hybrid DFT (HSE06) predicts that Ca₄H₅Si₃B₅O₂₀ in P1, no. 1 has a calculated least direct gap of 7.58 eV and a calculated band gap with spin-orbit coupling of 7.45 eV.

DFT (r2SCAN) predicts that ScAg2Al in P63/mmc has a permittivity at 633 nm (ε1) of 2.2 and a permittivity at 633 nm (ε2) of 19.

r2SCAN+rVV10 predicts that Tl₅CeSe₄ in C2/m, no. 12 has an electrons per atom (filled shells, Se 4p) of 4.5 and a band centre from the Fermi level (filled shells, Se 4p) of -2.71 eV.

DFT (r2SCAN) predicts that B1 AgBr has a volume of 24.2 Å³ per atom. In experiments on AgBr (Fm-3m), the volume is 24.07 Å³/atom (diffraction).

r2SCAN+rVV10 shifted to the HSE06 gap gives Cs₂TaSI₅ in I4mm, no. 107 a refractive index at 589 nm (across c) of 2.56 and a refractive index at 589 nm (along c) of 2.31.

DFT (r2SCAN) predicts that Sn-119 Mossbauer data on Sn₂MoO₆ in P321, no. 150 has a mean isomer shift against CaSnO3 or SnO2 of 0.19 mm/s.

r2SCAN+U predicts that HgCrPuO₆ in C2/c, no. 15 has an energy above hull of 200 meV/atom and a density of 7.87 g/cm³.

DFT (r2SCAN) predicts that La₂PtIn₈ in P4/mmm, no. 123 has a nearest neighbours (Pt–In) of 2.81 Å, a nearest neighbours (In–In) of 2.99 Å and a nearest neighbours (La–In) of 3.31 Å.

r2SCAN+rVV10 shifted to the HSE06 gap predicts that Na₃Tl₃CaBr₈ in R3̄m, no. 166 has a refractive index at 589 nm (across c) of 1.92 and a refractive index at 589 nm (along c) of 2.01.

DFT (r2SCAN) predicts that Hf₂IrPt in Cmcm, no. 63 has a reflectance (450 nm) of 42 %, a reflectance (550 nm) of 50 %, a reflectance (633 nm) of 51 % and a reflectance (650 nm) of 52 %.

DFT (r2SCAN) predicts that CaRhZn4 in Pmma has a colour CIELAB (L*) of 85, a colour CIELAB (a*) of -2, a colour CIELAB (b*) of 15 and a colour CIELAB (C*) of 15.

r2SCAN+U gives Ni₁₅O₂₈ in P1, no. 1 a mean Bader charge (Ni) of 1.52 e and a mean Bader charge (O) of -0.81 e.

DFT (r2SCAN) gives LaCe₂YN₄ in P2/m, no. 10 a volume of 16.4 Å³ per atom.

DFT (r2SCAN) predicts that CaMgIn6 in P-6m2 (remark: metallic, and in good metals electrons carry most of the heat) has a bulk over shear modulus of 6.35, a longitudinal sound speed of 2.87 km/s, a transverse sound speed of 1.04 km/s, a mean sound speed of 1.18 km/s, a Debye temperature of 119 K and a minimum lattice thermal conductivity of 0.32 W/(m K).

hybrid DFT (HSE06) predicts that Ba₃CrZr₂O₉ in C2/m, no. 12 has a calculated least direct gap of 2.18 eV.

r2SCAN+rVV10 predicts that GdI2Cl in C2/m has an effective density of valence states at 300 K of 4.3e+19 per cm³ and a distance to the next valence band of its spin of 0.35 eV.